How well do first-principles methods describe Sr3Al2Si3O12 (Ia-3d)?

Volume: calculated: r2SCAN0 11.04 Å³/atom; r²SCAN 11.23 Å³/atom | experiment: 10.96 Å³/atom (diffraction)